## Ga2AlAs3 (P21), neutral vacant aluminum site, 24-atom supercell
PBEsol results
theoretical widest gap near the Fermi level: 0.612 eV
theoretical gap between filled and empty levels: 0.000 eV

## hexagonal dilithium peroxide, neutral vacant lithium site (site 2 of 2), 32-atom supercell
PBEsol+D3(BJ) results
theoretical widest gap near the Fermi level: 1.963 eV
theoretical gap between filled and empty levels: 0.000 eV
observed: undoped LiO (P63/mmc): optical gap = 3.0 eV (powder, 295 K, UV/Vis diffuse reflectance)

## In2GaAlO6 (P-6m2), neutral antisite gallium on the indium sublattice, 30-atom supercell
PBE0 results
theoretical widest gap near the Fermi level: 4.186 eV
theoretical gap between filled and empty levels: 4.186 eV

## InGaAl2N4 (I-4), neutral Ga-on-In antisite, 32-atom cell
HSE06@PBE results
theoretical widest gap near the Fermi level: 3.164 eV
theoretical gap between filled and empty levels: 3.164 eV

## Al4Te2SeS (P3m1)
PBEsol+D3 results
theoretical widest gap near the Fermi level: 0.726 eV
theoretical gap between filled and empty levels: 0.726 eV

## Ge4SSe2Te (Pm), neutral antisite sulfur on the selenium sublattice (site 1 of 2), 32-atom supercell
HSE06@PBE results
theoretical widest gap near the Fermi level: 1.060 eV
theoretical gap between filled and empty levels: 1.060 eV

## ordered LaI1.5Br1.5 (P3), neutral antisite bromine on the iodine sublattice, 24-atom supercell
PBE results
theoretical widest gap near the Fermi level: 2.925 eV
theoretical gap between filled and empty levels: 2.925 eV

## Ga5AlPAs5 (P3m1)
HSE06 results
theoretical widest gap near the Fermi level: 1.339 eV
theoretical gap between filled and empty levels: 1.339 eV

## CuGaSSe (Cc), subjected to +0.75% equibiaxial strain parallel to (001), a {001} plane of the underlying tetragonal lattice
PBE+D3 results
theoretical widest gap near the Fermi level: 0.274 eV
theoretical gap between filled and empty levels: 0.274 eV
observed: unstrained CuGaSSe (I-42d): band gap = 2.08 eV (experimental value quoted from Samanta)

## FeSbO4 (Cmmm), Cl substituting for O (next to 1 Fe and 2 Sb), 1 in 16
r2SCAN results
theoretical widest gap near the Fermi level: 1.198 eV
theoretical gap between filled and empty levels: 0.000 eV

## SbBN2 (P-3m1), sulfur on the nitrogen site (next to 3 B), 1 out of 16
PW91 results
theoretical widest gap near the Fermi level: 0.938 eV
theoretical gap between filled and empty levels: 0.000 eV

## HfTiGe2O8 (Immm), neutral vacant oxygen site (next to 2 Ge and 1 Ti), 36-atom supercell
PBE results
theoretical widest gap near the Fermi level: 0.512 eV
theoretical gap between filled and empty levels: 0.490 eV